{"compound": "cubic dicalcium stannide", "system": "(111) surface, 8.6 Å film", "method": "HSE", "computed minimum vertical band gap [eV]": 1.401, "experiment": "bulk Ca2Sn (Pnma): band gap 0.9 eV (298 K, from conductivity slope or optical absorption edge, not stated which)"}
{"compound": "Ti6CSb2", "space_group": "Fm-3m", "method": "GGA-PBEsol", "Hill-averaged Poisson ratio": 0.407}
{"compound": "CaBe2P2", "space_group": "P-3m1", "system": "(10-11) surface, 8.7 Å film", "method": "HSE", "computed band-gap energy [eV]": 1.8}
{"compound": "Ba3Pd2PtMn3Ga3", "space_group": "Cm", "method": "HSE", "net magnetization [μB/atom]": 1.0}
{"compound": "alpha-copper(II) orthovanadate", "system": "Ta at the vanadium position, 1 in 4", "method": "HISS", "computed largest eigenvalue gap in the neighborhood of the Fermi level [eV]": 3.761, "computed HOMO-LUMO energy gap ΔEHL [eV]": 3.761, "total magnetic moment per cell [μB]": 6, "largest single-site spin moment (m_max) [μB]": 0.808, "experiment": "undoped Cu3V2O8 (P-1): band gap 2.18 eV (powder, diffuse reflectance)"}
{"compound": "TiCrC2", "space_group": "P63/mmc", "system": "neutral C-site vacancy, 32-atom cell, from the pure elements", "method": "HSE", "remark": "doubtful: it includes the strain energy of another functional's geometry", "energy of formation [eV]": 1.1}
{"compound": "MgPd9Cu2", "space_group": "P4/mmm", "system": "Ag at the Cu position, 1 in 8", "method": "MS1", "remark": "doubtful: it includes the strain energy of another functional's geometry", "substitution energy [eV]": 0.3}
{"compound": "Nb2C", "space_group": "P-3m1", "method": "LDA", "mean density of states in a window of roughly ±0.2 eV centred on EF [states/eV per atom]": 0.516, "Fermi-surface average of vF [10⁵ m/s]": 2.735}
{"compound": "GaAl2BN4", "space_group": "I-4", "method": "LDA", "computed largest eigenvalue gap in the neighborhood of the Fermi level [eV]": 3.052, "computed HOMO-LUMO energy gap ΔEHL [eV]": 3.052}
{"compound": "Ti2RuNiSb2", "space_group": "I-42d", "method": "HSE", "computed band-gap energy [eV]": 0.8}
{"compound": "W3MoS7Se", "space_group": "Pm", "system": "neutral interstitial W, 24-atom cell", "method": "GGA-PBEsol", "remark": "doubtful", "total magnetic moment per cell [μB]": 0.000, "largest single-site spin moment (m_max) [μB]": 0.000}
{"compound": "ZrTiSi", "space_group": "P4/nmm", "system": "(100) surface, 3.8 Å film", "method": "WC", "mean density of states in a window of roughly ±0.2 eV centred on EF [states/eV per atom]": 1.544}
{"compound": "Cu2InAlTe4", "space_group": "I-42m", "system": "(100) surface, 9.1 Å film", "method": "HSE", "mean nearest-neighbor separation [angstrom]": 2.612, "film thickness (nucleus to nucleus) [angstrom]": 8.923, "shortest interatomic contact [angstrom]": 2.536}
{"compound": "Y2ScTe2", "space_group": "P4/mbm", "method": "HSE", "computed band-gap energy [eV]": 0.0}
{"compound": "K2LiSb", "space_group": "Cmcm", "system": "Na at the Li position, 1 in 8", "method": "r²SCAN", "a [angstrom]": 10.54, "b-axis lattice constant [angstrom]": 8.738, "unit-cell parameter c [angstrom]": 6.282, "average distance from the dopant site to its 2 nearest neighbors [angstrom]": 2.912, "relative change in mean atomic volume [%]": 1.399}
{"compound": "Ta2Nb2W7Mo", "space_group": "P3m1", "system": "Hf at the Nb position (14-fold site), 1 in 6", "method": "GGA-PBEsol", "mean density of states in a window of roughly ±0.4 eV centred on EF [states/eV per atom]": 0.516}